First-principles data

| Compound | Symmetry | Case | Functional | Remark | Result | lab value |
|---|---|---|---|---|---|---|
| HfNi2Zn | #123 | - | PET-OMat-S (machine-learned potential) | - | elastic constant C44 57.71 GPa; Poisson's ratio (Hill average) 0.351; longitudinal speed of sound in a polycrystal 4.335 km/s; transverse speed of sound in a polycrystal 2.079 km/s; elastic Debye temperature 288.0 K | - |
| Hf2ZrTiN4 | C2/m | +1.5% biaxial strain in the (100) plane | r²SCAN | - | lattice constant a 10.38 Å; lattice constant b 3.217 Å; lattice constant c 5.574 Å; density 10.01 g/cm³; mean distance to the nearest neighbour 2.215 Å; shortest distance from Ti to its first shell of neighbours 2.246 Å | - |
| Nb2RuPt3Si4 | P-4m2 | at 15 GPa | LDA | - | density of states within about 0.2 eV of the Fermi level 0.520 states/eV per atom | - |
| Ni4Au3 | I4/mmm | - | r²SCAN | - | density of states within about 0.2 eV of the Fermi level 0.782 states/eV per atom; spin polarisation near the Fermi level -59.89 %; largest spin moment on one atom 0.750 μB | - |
| CoGaB2O6 | #148 | antiferromagnetic order between adjacent (0001) planes | HSE06 | - | largest spin moment on one atom 0.000 μB | - |
| Zr2SOH2Br2 | #6 | shear strain of +3.6% between the [100] and [010] directions | mTASK | - | onset of strong absorption (10 per μm) 3.707 eV; reflectance at 589 nm 16.56 %; refractive index at 589 nm 2.373; extinction coefficient at 589 nm 0.000; refractive index at 193 nm 2.500; extinction coefficient at 193 nm 1.640 | - |
| InAl3N2P2 | Cmm2 | - | r²SCAN | - | density of states within about 0.2 eV of the Fermi level 0.067 states/eV per atom | - |
| NdScSb | #139 | - | HSE06 | - | magnetic moment 1.6 μB/atom | - |
| HfW3C2N2 | #166 | in the HfTi3C2N2 lattice | HISS | - | density of states within about 0.2 eV of the Fermi level 0.406 states/eV per atom | - |
| Hf3ZrO8 | #115 | -1% equibiaxial strain in (110) | HSE06@PBE | - | calculated smallest direct gap 6.392 eV | - |
| In4AlP5 | #119 | - | r²SCAN | - | volume 25 Å³/atom | - |
| LuFeNS | P4/mmm | - | GGA-PBEsol | not the ground state | bulk modulus 131 GPa | - |
| cubic SrNbO3 | - | -0.8% equibiaxial strain in (111) | CHGNet 0.3.0 (machine-learned potential) | - | energy relative to the unstrained cell 0.895 meV/atom; mean in-plane stress, positive in tension -1.405 GPa | - |
| Ti4RuPd | #123 | - | WC | - | density of states within about 0.2 eV of the Fermi level 0.711 states/eV per atom | - |
| K2CaMnV2O8 | #164 | - | N12 | doubtful | hole mass (harmonic mean over directions) 8.480 m_e | - |
| NbV2Ge | #40 | in the NbV2Si lattice | GGA-PBEsol | - | bulk modulus 219 GPa | - |
| Ir2Pd2CoNi3Si4 | #38 | - | GGA-PBEsol | - | density of states within about 0.4 eV of the Fermi level 0.554 states/eV per atom; energy relative to the Fmm2 order 4.136 meV/atom | - |
| MoPdSe4 | #14 | - | r²SCAN | - | elastic Debye temperature 334.2 K | - |
| Ge7Si | #115 | -2.4% biaxial strain in (001), no Poisson relaxation | GGA-PBEsol | - | energy relative to the unstrained cell 14.61 meV/atom; mean in-plane stress, positive in tension -4.559 GPa | - |
| RbCoBiCl6 | P312 | no spin | r²SCAN | - | energy relative to the ferromagnetic start 1195 meV per Co atom | - |
| HfTi2Si3 | P-1 | - | PET-OMat-S (machine-learned potential) | - | elastic Debye temperature 490.2 K | - |
| NaHoO2 | #166 | - | GGA-PBEsol | - | volume 14 Å³/atom | - |
| MgZnHg2SeTe3 | #39 | - | GGA-PBEsol | - | calculated band gap 0.2 eV | - |
| NaCuSe | #67 | +2% biaxial strain in (001), no Poisson relaxation | DD-r²SCANH | - | calculated band gap 3.4 eV | - |
| alpha-AgGaO2 | #166 | - | GGA-PBEsol | - | calculated smallest direct gap 1.840 eV | AgGaO2 (β, Pna21): band gap = 2.1 eV |
| K2NaLaF6 | #87 | +1.5% equibiaxial strain in (001) | GGA-PBEsol | doubtful | hole mass (harmonic mean over directions) 4.390 m_e | - |
| Fe5Pt3 | I-4m2 | at 3 GPa | GGA-PBEsol | - | change in volume -1.493 % | - |
| Ti3NbMn4 | #47 | - | r²SCAN | - | density of states within about 0.2 eV of the Fermi level 0.953 states/eV per atom | - |
| CsCl-type InSe | - | - | HSE06 | - | density of states within about 0.2 eV of the Fermi level 0.236 states/eV per atom; mean Fermi velocity 11.54 10⁵ m/s | - |
| ScRhSnAl4 | #123 | - | HISS | - | volume 18 Å³/atom | - |
| Ti4AlN3 MAX phase | - | +3% equibiaxial strain in (10-10) | r²SCAN+D3(BJ) | - | volume 12 Å³/atom | unstrained Ti4AlN3 (P63/mmc): volume = 11.33 Å³/atom (diffraction) |
| Ag8Li | #164 | in the Ag8Cu lattice | SG4 | - | density of states within about 0.2 eV of the Fermi level 0.266 states/eV per atom | - |